Calculated properties

[CHGNet 0.3.0 (machine-learned potential)] Cd4HgSe5 in I-4m2: volume = 30 Å³/atom
[DFT-PBEsol] cubic perovskite caesium magnesium fluoride: volume = 15 Å³/atom
[EAM (force field)] Au2Al in P63/mmc: volume = 17 Å³/atom
[PBE+D2] elemental selenium (Se) in Pbam, #55: volume = 22 Å³/atom; vs measured: Se (P21/c): volume = 29.25 Å³/atom (150 K, diffraction)
[DFT (r2SCAN)] Ti8Mo4CN3 in P-3m1, #164: volume = 13 Å³/atom
[non-SCC DFTB (tight binding)] alpha-cristobalite silicon dioxide in P41212, #92: volume = 14 Å³/atom; vs measured: volume = 14.40 Å³/atom (338 K, diffraction)
[PET-MAD-S 1.6 (machine-learned potential)] rock-salt HfC in Fm-3m, +1% uniaxial strain along [001]: volume = 13 Å³/atom
[SCAN] LiC in Immm, +4.5% biaxial strain in the (001) plane: volume = 12 Å³/atom; vs measured: unstrained LiC (Immm): volume = 11.99 Å³/atom (diffraction)